At the band alignment in G0W0 (on r²SCAN's bands) level, the (0001) face of epsilon-InSe [P-6m2, no. 187] shows an ionisation energy by G0W0 of 6.23 eV and an electron affinity by G0W0 at the most stable face of 5.03 eV. Experimentally, InSe (layered, R3m) has an electron affinity of 4.45 eV (few layers).